rhombohedral Sb2Se2Te (R-3m, No. 166) (+1% biaxial strain in the (0001) plane) was studied in PBE+D3(BJ), where its cell volume per atom equals 28.1 Å3/atom. Experimentally, unstrained Sb2Se2Te (R3m) has a volume of 28.79 Å³/atom (diffraction).
Within DFT (PBE), ScInSiGeO7 (P1) (+2.4% biaxial strain in the (001) plane) is found to have an effective mass of electrons of 0.43 m₀.
hexagonal Sc2MoN2O2 (P-6m2, No. 187) was studied in MACE-MPA-0 (machine-learned potential), where its softest optical mode frequency at q = 0 (negative if unstable) equals -283.3 cm^-1.
rhombohedral Cs2ZrBr3I3 (R3m, No. 160) was studied in WC (remark: doubtful: it includes the strain energy of another functional's geometry), where its enthalpy of formation equals -1.64 eV per atom.
cubic BaZrO3 (+1% biaxial strain in the (111) plane) was studied in MACE-MPA-0 (machine-learned potential), where its strain energy per atom equals 2.585 meV per atom and its average in-plane stress (tensile positive) equals 2.656 GPa.
sulvanite Cu3VS4 was studied in WC, where its calculated minimum direct energy gap equals 1.411 eV.
Within DFT (PBEsol), ZnCuMn4O8 (F-43m) is found to have an enthalpy of formation of -1.58 eV per atom.
Within DFT (PBE), hexagonal Sc3Ni13B2 (scandium nickel boride) (P6/mmm, No. 191) is found to have an a-axis lattice constant of 4.808 Å and a lattice parameter c of 10.85 Å.